Simulation summary

crystal, symmetry, system, functional, remark, result, measured
Hg4SbB3O10, "Cm, no. 8", -, PBE, -, formation energy -1.24 eV/atom, -
CoPd3GeSi3, "Pm, no. 6", biaxially strained by +2% in the (001) plane, PET-MAD-S 1.6 (machine-learned potential), -, volume 14.5 Å³/atom, -
gallium bismuthide, "P6_3/mmc, no. 194", -, PBE, -, formation energy 0.10 eV/atom, -
MoSi2-type AlAu2, I4/mmm, on the lattice of MnAu2, r2SCAN, -, density of states within about 0.2 eV of the Fermi level 0.237 states/eV per atom; mean Fermi velocity 12.02 10⁵ m/s, -
CsV2F7, "C2/c, no. 15", -, PBE+U, -, formation energy -3.23 eV/atom, -
Pb3ZrTi2O9, P4mm, "+2% biaxial strain in the (001) plane, other dimensions held", PBEsol, -, "energy relative to the unstrained cell 9.583 meV/atom; mean in-plane stress, positive in tension 5.984 GPa", -
3R graphite (carbon), -, biaxially strained by -0.75% in the (0001) plane, LDA (VWN), doubtful: the gap is so narrow that the bands may be crossed or inverted, calculated band gap 0.04 eV, unstrained C (phase not stated): band gap 5.2 eV
HfV3Si8, "Amm2, no. 38", +0.75% axial strain in the [001] direction, PET-OMat-S (machine-learned potential), -, volume 14.0 Å³/atom, -
LiLaHfZrO6, "I-4, no. 82", -, HSE06@PBE, -, calculated band gap 5.78 eV, -
ScP, P63mc, on the lattice of InP, HSE06, -, calculated band gap 2.59 eV, unstrained ScP (Fm-3m): band gap 1.1 eV (p to d gap)
LiAgCl2, "I4_1/amd, no. 141", -, PET-MAD-S 1.6 (machine-learned potential), -, shear modulus (Hill average) 11.88 GPa; Young's modulus (Hill average) 32.50 GPa; elastic constant C11 62.75 GPa; elastic constant C12 31.10 GPa; elastic constant C13 28.39 GPa; elastic constant C33 67.04 GPa, -
Si, Ia-3, -, GFN1-xTB (tight binding), -, volume 20.2 Å³/atom, volume 18.26 Å³/atom (diffraction)